Computed values

[HSE06 hybrid DFT] MgMoO6Te (space group No. 18), nanosheet, 2-layer-thick film: calculated band gap = 4.20 eV
[GGA-PBEsol] Au3CuIn4Zr4 (space group No. 215): formation energy = -0.48 eV/atom
[r2SCAN+rVV10] BiGe2InTe5 (space group No. 156), Sn_In center, 1-in-4 replacement: lattice constant a = 4.228 Å, lattice constant c = 17.62 Å, mean distance from the doped site to its 6 nearest neighbours = 3.058 Å, change in volume per atom = 0.334 %
[HSE06 hybrid DFT] AgAl3Ni2 (110) surface (space group No. 123), 4.1 Å slab: calculated band gap = 0.00 eV
[GW (G0W0@r2SCAN)] STeW (space group No. 44): calculated smallest direct gap = 1.539 eV
[r2SCAN+SOC] CGeHfZr (space group No. 187): density of states within about 0.4 eV of the Fermi level = 0.357 states/eV per atom
[GGA-PBEsol] Fe4Sn6Y, slab model of the (001) surface, ≈9-Å-thick layer with the outermost Sn substituted by Ge, indices in the ordered crystal's lattice basis: density of states within about 0.2 eV of the Fermi level = 0.793 states/eV per atom, spin polarisation near the Fermi level = -30.11 %, largest spin moment on one atom = 1.746 μB
[DFT-LDA] Pb4S5Sn (010) surface (space group No. 12), 4.1 Å slab (remark: doubtful: it includes the strain energy of another functional's geometry): surface energy = 0.34 J/m2
[SCAN+rVV10] AuLaYZn (110) surface (space group No. 99), 5.1 Å slab: work function = 3.16 eV
[r2SCAN+SOC] Mg3Y3CuSi2 (space group P-62m), La substituting for Y, 1 in 9: density of states within about 0.4 eV of the Fermi level = 0.339 states/eV per atom
[rev-vdW-DF2] Ge3Mg4SnSr2 (space group No. 115), V_Mg (q = 0) center (site 3 of 3), 30-atom supercell, elemental reference states (remark: doubtful: it includes the strain energy of another functional's geometry): formation energy = 0.35 eV
[HSE06 hybrid DFT] La3Fe2N3P2 (space group I4/mmm), (100) surface, 5.6 Å film: calculated band gap = 0.00 eV
[r2SCAN+rVV10] As2FeO (space group No. 26), V_O (q = 0) center, 32 atoms/cell: mean outward shift of the defect site's first shell of neighbours = -0.426 Å, largest shift of a host atom = 1.826 Å
[MACE-MPA-0 (machine-learned potential)] Pd6AuIn8 (space group R-3), neutral Au-on-Pd antisite, 30-atom cell, from the pure elements: formation energy = 0.65 eV
[MACE-MPA-0 (machine-learned potential)] AsPt10SbSc2 (space group No. 139): formation energy = -0.74 eV/atom
[HSE06 hybrid DFT] ZnAl2Se4 (space group I-42m), (101) surface, 14.6 Å film: calculated band gap = 3.00 eV [measured: bulk ZnAl2Se4 (I-4): band gap = 3.52 eV (13 K, optical energy gap)]
[PET-MAD-S 1.6 (machine-learned potential)] O5Ti4 (space group No. 87), Ag_Ti center, 1-in-16 replacement: substitution energy = 4.24 eV
[HSE06 hybrid DFT] Al2Hf2Pt (space group No. 127), Hf_Pt (q = 0) center, 40 atoms/cell: density of states within about 0.4 eV of the Fermi level = 0.385 states/eV per atom
[HSE12s] FeNi2Rh (100) surface (space group No. 139), 8.9 Å slab: magnetic moment = 1.58 μB/atom
[MS2] Co2Ga3HfNi2 (space group No. 115): volume = 12.6 Å³/atom
[r2SCAN meta-GGA] Ge3Y5 (space group No. 193), Y_i (q = 0) center, 32 atoms/cell: largest shift of a host atom = 0.981 Å
[PET-OMAD-S (machine-learned potential)] Rb2PdBr4Cl2 (space group I4/mmm): formation energy = -1.15 eV/atom
[GGA-PBEsol] Au2BaO2 (space group No. 70): calculated widest gap near the Fermi level = 1.436 eV, calculated gap between filled and empty levels = 1.436 eV
[HSE06 hybrid DFT] B4OsPu (space group No. 65), Cu_Os center, 1-in-4 replacement (remark: not the ground state): density of states within about 0.4 eV of the Fermi level = 0.136 states/eV per atom, spin polarisation near the Fermi level = 35.01 %, net spin moment of the cell = 18.94 μB, largest spin moment on one atom = 4.387 μB